Calculated properties

rev-vdW-DF2 predicts that Sc2Bi2Te3 [R-3m] has a calculated band-gap energy of 0.00 eV. GGA-PBEsol predicts that NbSnS4 [P2/m] has a calculated band-gap energy of 0.00 eV. rev-vdW-DF2 gives SiTe3S [Cm] a calculated band-gap energy of 0.00 eV. HSE06@PBE gives Ga2PAs [P3m1] (-1% (10-10) biaxial strain) a calculated band-gap energy of 1.53 eV. In the lab, unstrained Ga2PAs (alloy, F-43m) shows a band gap of 2.0 eV (300 K). r²SCAN gives the calcium magnesium hafnium germanide CaMgHfGe2 [Cmmm] a calculated band-gap energy of 0.00 eV. HSE03 gives In2GaAlO6 [R3] (+4.5% biaxial strain in the (10-10) plane, other dimensions held) a calculated band-gap energy of 2.78 eV. GGA-PBEsol predicts that the iron tin germanide Fe4SnGe7 [Amm2] (-2% (100) biaxial strain) has a calculated band-gap energy of 0.00 eV. PW91 gives C15 LaNi2 [Fd-3m] a calculated band-gap energy of 0.00 eV. Measurements on LaNi2 (phase not stated) find a band gap of 0 eV (a metal, no gap). r²SCAN gives the titanium tungsten niobium carbide TiW2NbC4 [Pmm2] (at p = 15 GPa) a calculated band-gap energy of 0.00 eV. HSE predicts that full-Heusler TaFe2Al has a calculated band-gap energy of 1.79 eV. HSE06@PBE gives willemite-II Si3N4 (-1.5% biaxial (111) strain at constant perpendicular cell length) a calculated band-gap energy of 5.54 eV. In experiments on unstrained Si3N4 (amorphous), the band gap is 5.0 eV (approximate value). GGA-PBE predicts that the tin silicide Sn5Si7 [P3m1] (same cell size and shape as Ge5Si7) has a calculated band-gap energy of 0.00 eV. r²SCAN gives the V-Co-Cu compound V2Co3Cu3 [C2/m] (uniaxially strained by -4.5% along [001]) a calculated band-gap energy of 0.00 eV. LDA gives AgCu2Sb [R-3m] (at 4.5 GPa) a calculated band-gap energy of 0.00 eV. GW (G0W0@LDA) gives Ga3P2As [P3m1] (same cell size and shape as Al3P2As) a calculated band-gap energy of 1.57 eV. GGA-PBE gives ZrNb2CN2 [I4/mmm] (-1.5% (110) biaxial strain) a calculated band-gap energy of 0.00 eV.